Crystal & Symmetry & Theory & Volume per atom [Å3/atom] & experiment \\
\hline
AuCu3-type In$_3$Sc & Pm-3m & PET-MAD-S 1.6 (machine-learned potential) & 22.6 & volume = 22.18 Å³/atom (diffraction) \\